{"formula": "NbWCo2", "sg": "R3m", "xc": "DFT (r2SCAN)", "volume [Å³ per atom]": 13.5}
{"formula": "Ba3ZrO5", "sg": "Pnma", "xc": "DFT (r2SCAN)", "volume [Å³ per atom]": 19.1}
{"formula": "As1 C3 Sc5", "sg": "Cmcm, no. 63", "xc": "DFT (r2SCAN)", "volume [Å³ per atom]": 15.5}
{"formula": "B1 N2 Ti1", "sg": "P21, no. 4", "xc": "DFT (r2SCAN)", "volume [Å³ per atom]": 8.8}
{"formula": "lead(IV) oxide", "sg": "P42/nmc, no. 137", "xc": "DFT (r2SCAN)", "volume [Å³ per atom]": 13.1, "expt.": "PbO2 (P42/mnm): volume = 13.88 Å³/atom (diffraction)"}
{"formula": "Ge1 O3 Y1", "sg": "P-31m, no. 162", "xc": "DFT (r2SCAN)", "volume [Å³ per atom]": 16.0}
{"formula": "Al1 Ga1 O3", "sg": "R-3, no. 148", "xc": "DFT (r2SCAN)", "volume [Å³ per atom]": 9.1}
{"formula": "Ga2 Mo1 O5", "sg": "P2/c, no. 13", "xc": "DFT (r2SCAN)", "volume [Å³ per atom]": 10.6}
{"formula": "VO(OH)", "sg": "Pnma", "xc": "r2SCAN+U", "volume [Å³ per atom]": 8.8}
{"formula": "Al1 Bi2 Nd1", "sg": "P3, no. 143", "xc": "r2SCAN+rVV10", "volume [Å³ per atom]": 30.1}
{"formula": "TiCo2Pt", "sg": "P4/mmm", "xc": "DFT (r2SCAN)", "volume [Å³ per atom]": 12.9}
{"formula": "Bi3 Ga1 Te6", "sg": "P31m, no. 157", "xc": "r2SCAN+rVV10", "volume [Å³ per atom]": 34.5}
{"formula": "H4 Mn1 N2", "sg": "P42/nmc, no. 137", "xc": "r2SCAN+U+rVV10", "volume [Å³ per atom]": 8.8, "expt.": "H4 Mn1 N2 (I41/acd): volume = 9.42 Å³/atom (diffraction)"}
{"formula": "NiHfSe4", "sg": "P2/m", "xc": "r2SCAN+rVV10", "volume [Å³ per atom]": 21.8}
{"formula": "Fe3 S4 V1", "sg": "Cc, no. 9", "xc": "r2SCAN+rVV10", "volume [Å³ per atom]": 14.9}
{"formula": "PdScAlTe5", "sg": "R-3m", "case": "no spin", "xc": "r2SCAN+rVV10", "volume [Å³ per atom]": 28.9}
{"formula": "Ag1 Ir2 O6 Sc1", "sg": "Pnma, no. 62", "xc": "DFT (r2SCAN)", "volume [Å³ per atom]": 11.8}
{"formula": "H2 Ni2 O1", "sg": "Cmm2, no. 35", "xc": "r2SCAN+rVV10", "volume [Å³ per atom]": 7.9}
{"formula": "Al2 Bi1 Sb1", "sg": "R-3m, no. 166", "xc": "r2SCAN+rVV10", "volume [Å³ per atom]": 31.0}
{"formula": "Fe16 Mn7 O32", "sg": "P-1, no. 2", "xc": "hybrid DFT (HSE06)", "volume [Å³ per atom]": 11.0}
{"formula": "In3 Nb1 S6", "sg": "I-4m2, no. 119", "xc": "r2SCAN+rVV10", "volume [Å³ per atom]": 22.2}
{"formula": "NiB2O4", "sg": "C2/c", "xc": "r2SCAN+U", "volume [Å³ per atom]": 8.2}
{"formula": "rock-salt manganese monoxide", "xc": "r2SCAN+U", "volume [Å³ per atom]": 10.9, "expt.": "volume = 10.98 Å³/atom (diffraction)"}
{"formula": "Ni1 Si2 Tc1", "sg": "P21, no. 4", "xc": "DFT (r2SCAN)", "volume [Å³ per atom]": 12.3}
{"formula": "F6 Hg2 Mn1", "sg": "P21/c, no. 14", "xc": "r2SCAN+U+rVV10", "volume [Å³ per atom]": 12.3}
{"formula": "S3 Sb1 Sc1", "sg": "I4/mmm, no. 139", "xc": "r2SCAN+rVV10", "volume [Å³ per atom]": 21.0}
{"formula": "F3 N1 Y2", "sg": "P2/c, no. 13", "xc": "DFT (r2SCAN)", "volume [Å³ per atom]": 14.1}
{"formula": "Al2 Be1 S4", "sg": "Pc, no. 7", "xc": "r2SCANh", "volume [Å³ per atom]": 19.3}
{"formula": "Te4 W1 Zr1", "sg": "P312, no. 149", "xc": "r2SCAN+rVV10", "volume [Å³ per atom]": 28.9}
{"formula": "Mo1 Na4 Se5", "sg": "R-3m, no. 166", "xc": "DFT (r2SCAN)", "volume [Å³ per atom]": 22.8}
{"formula": "H7 Lu1 Mg2", "sg": "C2221, no. 20", "case": "spin-unpolarized", "xc": "r2SCAN+rVV10", "volume [Å³ per atom]": 9.4}
{"formula": "Co2 Cr1 Si2 V1", "sg": "Pmc21, no. 26", "xc": "DFT (r2SCAN)", "volume [Å³ per atom]": 12.1}